Computed values

[PET-OMAD-S (machine-learned potential)] Ba2ZrTiO6 (space group P4mm, #99), (001) plane strained biaxially by +2%: cell volume per atom = 14.1 Å^3/atom
[Stillinger-Weber (force field)] Cd2HgZnTe4 (space group P3m1, #156), ordering with P3m1 symmetry, 30% of pairs unlike: cell volume per atom = 32.4 Å^3/atom
[MACE-MPA-0 (machine-learned potential)] Mg4SnSiO8 (space group F-43m, #216): cell volume per atom = 10.8 Å^3/atom
[PET-OMAD-S (machine-learned potential)] HfZrO4 (space group P-4m2, #115): cell volume per atom = 11.0 Å^3/atom
[DFT-PBE] Hf3Zr2N5 (space group C2/m, #12), (001) plane strained biaxially by +3%: cell volume per atom = 12.3 Å^3/atom
[SevenNet-0 (machine-learned potential)] Sr2NF (space group R-3m, #166): cell volume per atom = 19.4 Å^3/atom
[PET-MAD-S 1.6 (machine-learned potential)] Hg2PbP2 (space group P-4m2, #115): cell volume per atom = 23.6 Å^3/atom
[DFT-PBE] CoAuSi4 (space group R-3m, #166), (10-10) plane strained biaxially by -0.8%: cell volume per atom = 15.2 Å^3/atom
[SevenNet-0 (machine-learned potential)] NaTe2O6 (space group Fd-3m, #227): cell volume per atom = 15.8 Å^3/atom
[DFT-PBEsol] Mg3CdTe4 (space group P-43m): cell volume per atom = 33.4 Å^3/atom
[r²SCAN+D4] AlSb: cell volume per atom = 29.3 Å^3/atom [experiment: volume = 28.86 Å³/atom (diffraction)]
[PET-MAD-S 1.6 (machine-learned potential)] D023 TiAl3 (space group I4/mmm): cell volume per atom = 15.6 Å^3/atom
[DFT-PBEsol] HfTi2N3 (space group P-3m1): cell volume per atom = 10.0 Å^3/atom
[vdW-DF-C09] InGaAsSb (space group R3m): cell volume per atom = 29.3 Å^3/atom
[DFT (r2SCAN)] rutile TiO2 (space group P42/mnm): cell volume per atom = 10.5 Å^3/atom [experiment: volume = 10.41 Å³/atom (diffraction)]
[PET-OMAD-S (machine-learned potential)] Mg2Cd2S3Se (space group Cmmm, #65), (010) plane strained biaxially by -2%: cell volume per atom = 18.9 Å^3/atom
[optB88-vdW] TiAs (space group Fm-3m, #225), (001) plane strained biaxially by -3%: cell volume per atom = 16.8 Å^3/atom
[DFT-PBEsol] PbB2GeO6 (space group R-3): cell volume per atom = 11.0 Å^3/atom
[vdW-DF-cx] BaSrTi2O6 (space group Pmm2, #25), +2.25% strain applied along the [100] axis: cell volume per atom = 12.5 Å^3/atom
[DFT (r2SCAN)] Ba2HfRuO6 (space group Fm-3m), +0.75% uniaxial strain along [001]: cell volume per atom = 13.6 Å^3/atom
[DFT-PBEsol] scheelite-type LuVO4 (space group I41/a): cell volume per atom = 11.2 Å^3/atom [experiment: LuVO4 (I41/amd): volume = 12.80 Å³/atom (298 K, diffraction)]
[PBE+D3(BJ)] Sn2S3Se (space group P3m1): cell volume per atom = 22.2 Å^3/atom
[DFT-PBE] Hf2CN (space group Pmmm): cell volume per atom = 12.1 Å^3/atom
[DFT-PBEsol] Co6ZrSiGe5 (space group P6mm), at 10 GPa: cell volume per atom = 12.1 Å^3/atom
[MACE-MPA-0 (machine-learned potential)] HgBa2CuO4 (space group P4/mmm), +3% biaxial strain in the (001) plane: cell volume per atom = 19.7 Å^3/atom
[vdW-DF2] Cs2NaYCl6 (space group Fm-3m, #225): cell volume per atom = 32.3 Å^3/atom [experiment: volume = 30.97 Å³/atom (diffraction)]
[DFT-PBEsol] BiNiO3 (space group R3c, #161), (0001) plane strained biaxially by +1%: cell volume per atom = 11.2 Å^3/atom
[PBEsol+D3(BJ)] wurtzite GaN (space group P63mc), +2.4% biaxial strain in the (10-10) plane: cell volume per atom = 11.7 Å^3/atom [experiment: unstrained GaN (P63mc): volume = 11.52 Å³/atom (diffraction)]
[GFN1-xTB (tight binding)] Al2GaP3 (space group Cc, #9), (001) plane strained biaxially by +1.5%: cell volume per atom = 22.2 Å^3/atom
[DFT (LDA)] Pt: cell volume per atom = 14.9 Å^3/atom [experiment: volume = 15.09 Å³/atom (diffraction)]
[DFT-PBE] ZnHgSSe (space group P3m1), at 0.5 GPa: cell volume per atom = 25.0 Å^3/atom
[MACE-MPA-0 (machine-learned potential)] Mg2Zn3O5 (space group Imm2, #44), -3% strain applied along the [100] axis: cell volume per atom = 12.2 Å^3/atom